| compound | space group | system | measured | theory | result |
|---|---|---|---|---|---|
| RbVN₂ | Fd-3m, No. 227 | - | - | GGA-PBEsol | calculated smallest direct gap 0.596 eV |
| CH3SiNO | Pnma | on the lattice of CH3GeNO | - | GGA-PBEsol | hole mass (harmonic mean over directions) 2.878 m_e |
| NbW₃Se₇Te | P3m1, No. 156 | +3% uniaxial deformation along [1-100], cell otherwise fixed | - | rVV10 | density of states within about 0.4 eV of the Fermi level 0.267 states/eV per atom; energy relative to the unstrained cell 8.146 meV/atom; uniaxial stress, positive in tension 3.976 GPa |
| Ag₂MgSnSTe₃ | Cc, No. 9 | at the lattice parameters of Ag₂CdSnSTe₃ | - | r²SCAN | elastic Debye temperature 171.7 K |
| MgZrAg | P4/nmm, No. 129 | - | - | GGA-PBEsol | volume 19.9 Å³/atom |
| In₅GaAlP₇ | R3m, No. 160 | +2.4% (0001) biaxial strain | - | r²SCAN | calculated smallest direct gap 0.813 eV |
| La₃RuSn | Pm-3m, No. 221 | - | - | vdW-DF-cx | bulk modulus 59 GPa |
| Hf₂Zr₂S₇Se | P3m1, No. 156 | +1% strain applied along the [0001] axis | - | HSE06+D3 | volume 23.6 Å³/atom |
| Sc₅AlTe₄ | I4/m, No. 87 | 0.5 GPa | - | BEEF-vdW | volume 25.3 Å³/atom |
| WCr₂PtC | P4/mmm, No. 123 | - | - | LDA | magnetic moment 0.00 μB/atom |
| nickel monosilicide (NiSi) | Pmmn, No. 59 | - | NiSi (Pnma): volume 12.10 Å³/atom (diffraction) | GGA-PBEsol | volume 11.3 Å³/atom |
| Cs₂RbTaS₂Se₂ | Cmm2, No. 35 | - | - | GGA-PBEsol | formation energy -1.19 eV/atom |